Simulation summary

| Compound | Space group | System | Functional | Remark | Result | experiment |
|---|---|---|---|---|---|---|
| LiMg6InO8 | P4/mmm | on the lattice of LiMg6GaO8 | mBJ | - | electron effective mass 0.53 electron masses | - |
| tetragonal Hf2O9Sr3Ta | P4/mmm | - | MACE-MPA-0 (machine-learned potential) | without LO-TO splitting | highest zone-center phonon 739 cm⁻¹ | - |
| InGaSb2 | P3m1 | -1.2% biaxial strain in the (10-10) plane | DFT (PBEsol) | - | lattice constant c 7.266 Å; density 5.719 g/cm³; mean distance to the nearest neighbour 2.680 Å; shortest distance from Sb to its first shell of neighbours 2.638 Å; longest distance from Sb to its first shell of neighbours 2.800 Å; strain normal to the (10-10) plane 0.830 % | - |
| orthorhombic ordered Sn0.5Si0.5O2 | Pmn2_1 | biaxial ε∥ = +0.5%, (001) plane | PBE+D3 | - | hole mass (harmonic mean over directions) 1.696 m_e | - |
| tetragonal NbSi3V4 | I4/mcm | biaxial ε∥ = +2.4%, (001) plane | DFT (r2SCAN) | - | lattice constant a 9.725 Å; lattice constant c 4.750 Å; density 5.631 g/cm³; mean distance to the nearest neighbour 2.487 Å; shortest distance from V to its first shell of neighbours 2.524 Å; longest distance from V to its first shell of neighbours 3.173 Å | - |
| zinc-blende GaSb | - | -0.8% uniaxial strain parallel to [001] | PET-OMat-S (machine-learned potential) | - | lowest optical phonon at the zone centre (negative if imaginary) 211.4 cm⁻¹ | - |
| orthorhombic As3In6PSb2 | Pmm2 | - | DFT (r2SCAN) | doubtful: it includes the strain energy of another functional's geometry | formation energy -0.30 eV per atom | - |
| rhombohedral Co2FeNi | R-3m | - | r²SCAN+rVV10 | - | magnetic moment 1.78 μB per atom | - |
| tetragonal Ge2PbSi | P-4m2 | - | DFT (PBEsol) | - | lowest optical phonon at the zone centre (negative if imaginary) 50.01 cm⁻¹ | - |
| YLuAl2O6 | I-42m | - | SevenNet-l3i5 (machine-learned potential) | - | volume 10.1 Å³ per atom | - |
| θ-Al2O3 | - | - | DFT (PBE) | - | volume 9.7 Å³ per atom | volume = 9.37 Å³/atom (diffraction) |
| CuGaSe2 | P4/mmm | +1.5% uniaxial strain along [001] | DFT (PBEsol) | - | calculated band gap 0.00 eV | unstrained CuGaSe2 (chalcopyrite, I-42d): band gap = 1.63 eV (298 K) |
| trigonal Al2B3N6Sc | P31m | - | hybrid DFT (HSE06) | - | calculated smallest direct gap 5.023 eV | - |
| tetragonal AlCoFe2 | P4/mmm | - | DFT (PBE) | - | formation energy -0.21 eV per atom | - |
| triclinic SSeSi | P1 | - | DFT (PBE) | - | calculated band gap 2.61 eV | - |
| Ge3S2Se | Immm | - | DFT (PBEsol) | - | lowest optical phonon at the zone centre (negative if imaginary) -96.70 cm⁻¹ | - |